compound, symmetry, case, theory, remark, ionization potential [eV], expt.
ordered Sn0.5Si0.5O2(100) surface, No. 5, 9.9 Å thick, DFT-r2SCAN, -, 7.13, -
rock-salt scandium mononitride(001) surface, -, 6.8 Å thick, DFT-PBE, -, 3.51, -
LaCuOSe (lanthanum copper oxyselenide), No. 129, "(100) slab, 6.0 Å thick", DFT-HSE06, -, 3.88, -
rutile stannic oxide(100) surface, -, 11.9 Å thick, PW91, -, 8.11, SnO2 (P42/mnm): ionisation energy = 8.6 eV
HfPtS4, -, atomically thin sheet, DFT-r2SCAN, -, 6.41, -
In3GaP2As2(010) surface, No. 8, 10.4 Å thick, DFT-PBE, -, 5.09, -
α-sodium ferrite(11-20) surface, No. 166, 6.1 Å thick, DFT-r2SCAN, not the ground state, 2.57, -
ordered WS1.5Se0.5, No. 31, "atomically thin sheet, number of layers: 2", PBE+D3(BJ), doubtful, 5.53, -
ordered AlSe0.5S0.5(100) surface, No. 31, 5.6 Å thick, HSE06@PBE, -, 5.40, -
ordered Mg0.75Zn0.25O(110) surface, No. 123, 4.2 Å thick, r2SCAN+D4, -, 4.97, -
InAlPAs, Pm, "(010) surface, 6.1 Å film", PBE0@PBE, -, 5.99, -
ordered W0.5Mo0.5Te2, No. 51, "atomically thin sheet, 1-layer-thick film", vdW-DF, -, 4.83, -
BiSb3Te6, No. 8, "atomically thin sheet, number of layers: 2", PBE+D3(BJ), -, 4.74, -
W3MoS6Se2, Cm, "sheet, 1 layer", DFT-HSE06, doubtful, 6.11, -
NiSnBr6, No. 146, "atomically thin sheet, number of layers: 2", rev-vdW-DF2, -, 6.53, -
ordered InTe0.5S0.5(110) surface, No. 31, 7.8 Å thick, revTPSS, -, 5.45, -
ordered Ga0.2Al0.8Sb(010) surface, No. 44, 10.9 Å thick, DFT-r2SCAN, -, 4.99, -
Li2NbBiO6(11-20) surface, No. 148, 7.9 Å thick, DFT (LDA), -, 7.23, -
Zn5S3Se2, R3m, "(11-20) surface, 7.6 Å film", DFT (LDA), -, 6.08, -
PbS (lead(II) sulfide), -, "(001)-cut slab, thickness ~15 Å, Sn replacing the outermost Pb atoms", DFT-HSE06, -, 4.66, -
wurtzite InN, P63mc, "(11-20) surface, 3.5 Å film", DFT-PBE, -, 5.58, -
B2AsSb(11-20) surface, No. 156, 3.6 Å thick, DFT-PBE, -, 5.21, -
GaAlP2, P3m1, "(11-20) surface, 7.8 Å film", HSE06@PBE, -, 6.14, -
HfSiO4 (hafnium orthosilicate), No. 216, "(110) slab, 11.7 Å thick", DFT-PBE, -, 5.49, -
NaHFCl(11-20) surface, No. 160, 6.1 Å thick, DFT-r2SCAN, -, 7.08, -
Li3AlGa2S3Se3(010) surface, No. 8, 5.5 Å thick, DFT-r2SCAN, -, 5.29, -
β-beryllia(110) surface, -, 8.2 Å thick, WC, doubtful: the cell's symmetry or starting geometry may have kept it from a lower structure, 5.17, -
AlIn3Se4, P1, "sheet, 1 layer", r2SCAN+D3(BJ), doubtful, 5.65, -
InGaS3(10-10) surface, No. 155, 7.4 Å thick, PBE+D4, -, 6.30, -
ordered Zr0.5Ti0.5O2(010) surface, No. 7, 9.8 Å thick, DFT (LDA), -, 7.91, -
GaAl2PAs2(010) surface, No. 44, 12.0 Å thick, RPBE+D3, -, 5.21, -
zinc-blende ZnSe(110) surface, No. 216, 12.0 Å thick, PBEsol+D3(BJ), -, 5.85, ionisation energy = 6.82 eV ((110) face)